HSE06@PBE predicts that a 2D sheet of HfSSe in P3m1, No. 156 (4 layers) has an electron affinity of 4.7 eV. GGA-PBEsol predicts that the (100) face of GaAlS3 in C2/m, No. 12 (22.7 Å film) has an electron affinity of 5.4 eV. PBEsol+D3(BJ) gives the (11-20) face of BeZn2SSe2 in P3m1, No. 156 (9.5 Å film) an electron affinity of 3.5 eV. LDA gives a 2D sheet of ZrSe2 (zirconium diselenide) in P63/mmc, No. 194 (1 layer) an electron affinity of 5.8 eV. In the lab, ZrSe2 (P-3m1) shows an electron affinity of 5.02 eV ((001) face, photoemission threshold minus known band gap). GGA-PBE gives a 2D sheet of PtS2 (platinum disulfide) in P-3m1, No. 164 (4 layers) an electron affinity of 4.9 eV. GGA-PBEsol predicts that the (100) face of Ge2Si5C in I-4, No. 82 (5.3 Å film) has an electron affinity of 4.3 eV. HSE06@PBE gives a (0001)-oriented slab of Si3N4 (silicon nitride) (about 7 Å thick, with P for the outermost N) an electron affinity of 3.9 eV. GGA-PBE gives the (11-20) face of wurtzite aluminum phosphide in P63mc, No. 186 (3.9 Å film) an electron affinity of 3.8 eV. LDA gives the (100) surface of Li2LuCl5 in I4/m (8.1 Å film) an electron affinity of 4.3 eV. PBE0@PBE predicts that the (110) face of GaAs (gallium arsenide) (8.1 Å film) has an electron affinity of 3.3 eV. When it is measured, the electron affinity is 4.07 eV (single crystal, (110) face, photoelectric threshold minus gap). r2SCAN+D3(BJ) predicts that a 2D sheet of tetragonal bismuth oxyiodide (2 layers) has an electron affinity of 4.7 eV. revTPSS predicts that a (110)-oriented slab of YScN2 (about 10 Å thick ({100} on the underlying cubic axes)) has an electron affinity of 3.0 eV.